Calculated properties

Cu₃Ni₃Sn₂ in #164, (2,2) superlattice / PBEsol / average volume per atom: 13 Å3/atom
orthorhombic PtSi in Pnma / HSE06 / average volume per atom: 15 Å3/atom [experiment: volume = 14.79 Å³/atom (diffraction)]
Hf₂Rh₃ in #139 / r²SCAN / average volume per atom: 17 Å3/atom
ordered In₀.₅Al₀.₅Sb in #186 / SevenNet-0 (machine-learned potential) / average volume per atom: 31 Å3/atom
Mg₂RuIrZn₂ in #38, (1,1) superlattice / PET-OMat-S (machine-learned potential) / average volume per atom: 15 Å3/atom
SrNiS₃ in #194 / r²SCAN / average volume per atom: 20 Å3/atom
Sr₂La₂CoRh in #38, (1,1) superlattice / r²SCAN / average volume per atom: 32 Å3/atom
MnCuCo₄Sn₂ in #123, (2,2) superlattice / r²SCAN (remark: doubtful: it relaxed to a cell whose proportions differ from the given one's by over 8%) / average volume per atom: 13 Å3/atom